GFN1-xTB (tight binding) predicts that boron nitride (P-6m2, #187) has a computed band gap of 3.97 eV. When BN (P-6m2) is measured, the optical gap is 6.04 eV (deep-UV cryogenic micro-photoluminescence of the exciton).
r2SCAN meta-GGA predicts that Ca2MgNi4Ga3 (P-4m2, #115) (with the lattice vectors of Ca2MgNi4Al3) has a computed band gap of 0.00 eV.
AM05 gives NbMo3Co3 (P-6m2, #187) (ε_[11-20] = -2.25%, uniaxial) a computed band gap of 0.00 eV.
r²SCAN+D4 predicts that aluminum tetraoxycarbide (Cmc21, #36) has a computed band gap of 4.38 eV.
HSE06+D3(BJ) gives C4H6N4O3Se2 (P-1, #2) (with the lattice vectors of C4H6N4O3S2) a computed band gap of 4.20 eV.
r2SCAN meta-GGA gives BaLaFe2O5 (P4/mmm, #123) (ferromagnetic configuration) a computed band gap of 0.00 eV.
HSE06 hybrid DFT gives cadmium cyanamide (R-3m, #166) (sheared by +1.2% between the [11-20] and [0001] axes) a computed band gap of 3.61 eV.
HSEsol predicts that MoPt3 (R-3m, #166) has a computed band gap of 0.00 eV.
DFT-LDA gives Rb4HfS4 (I-42m, #121) (remark: doubtful: it relaxed to a cell whose proportions differ from the given one's by over 8%) a computed band gap of 2.25 eV.
MS1 gives MgCdS2 (P3m1, #156) (+2% (10-10) biaxial strain, out-of-plane dimension fixed) a computed band gap of 2.35 eV.
HSE06 hybrid DFT predicts that MoPd5 (Cmmm, #65) has a computed band gap of 0.00 eV.
HSE06 hybrid DFT predicts that Ba2SrAl2As4 (C2/m, #12) has a computed band gap of 0.68 eV.
OFR2 predicts that CaScAl6 (P4/mmm) (-3% biaxial strain in the (001) plane) has a computed band gap of 0.00 eV.
SCAN predicts that Cd2Pb3Sn3S8 (Pmm2, #25) has a computed band gap of 0.00 eV.
HSE06 hybrid DFT predicts that TaZnIn2 (P4/mmm, #123) has a computed band gap of 0.00 eV.
r2SCAN meta-GGA gives Mg2ZnCdO4 (C2/m, #12) a computed band gap of 2.56 eV.
GW (G0W0@r²SCAN) gives alpha-lead fluoride (Pnma, #62) a computed band gap of 6.40 eV. In the lab, PbF2 (Fm-3m) shows a band gap of 5.84 eV (298 K, reflectance).
PBEsol+SOC predicts that MoIr7 (P-6m2, #187) has a computed band gap of 0.00 eV.
GGA-PBEsol gives Rb2AgCrI6 (P-3m1, #164) (AFM stacking of FM (0001) layers) a computed band gap of 0.75 eV.
HSE06 hybrid DFT gives SiBi4Te7 (P-3m1, #164) (under 8 GPa) a computed band gap of 0.25 eV.
v2-sregTM predicts that TiPt7 (I4/mmm, #139) has a computed band gap of 0.00 eV.
PBEsol0 gives Ga3Al3Sb2PAs3 (Cm) (+3% uniaxial strain along [100]) a computed band gap of 2.10 eV.
PBEsol+DMFT gives YFeIn (C2/m, #12) a computed band gap of 0.00 eV.
r²SCAN+rVV10 gives Sc2IrNi2Pt (C2/c, #15) (sheared by +3.38% between the [001] and [010] axes) a computed band gap of 0.00 eV.